DFT results

BeNaP (space group P4/nmm) by DD-RSH-CAM => computed band gap 2.54 eV
Co2S3 (space group R-3c) by HSE06 => computed band gap 0.77 eV
Mg3ZnS4 (space group Pmn21) by DD-r2SCANH with spin-orbit coupling => computed band gap 5.24 eV
GeHfTe4 (space group Cmc2_1) by HSE06 => computed band gap 0.82 eV [observed: band gap = 0.6 eV (UV-vis-NIR absorption)]
BiCsRb2 (space group F-43m) by HSE06 => computed band gap 0.57 eV
Li5NSe (space group P-6m2) by r2SCAN+rVV10 => computed band gap 2.02 eV
CuLi3S2 (space group R-3c) by HSE06 => computed band gap 3.90 eV
BaBiClO2 (space group Cmcm) by QSGW => computed band gap 6.10 eV [observed: band gap = 3.71 eV (powder, UV-vis diffuse reflectance)]
PbO2 (space group P321) by PBE => computed band gap 0.00 eV [observed: PbO2 (β, P42/mnm): optical gap = 1.7 eV]
KLaW2O8 (space group I-4) by HSE06 => computed band gap 5.63 eV
O3PbRu (space group Fd-3m), no spin by r2SCAN+rVV10 => computed band gap 0.00 eV
GeScY (space group Cmcm) by r2SCAN => computed band gap 0.00 eV
BeFH (space group P2_1/c) by r2SCAN+rVV10 => computed band gap 6.05 eV
MnMoN3Na (space group Cc) by HSE06 => computed band gap 2.36 eV
BrCl5Sn3 (space group Amm2) by HSE06 => computed band gap 3.40 eV
Ni2FeSe2 (space group C2) by r2SCAN => computed band gap 0.00 eV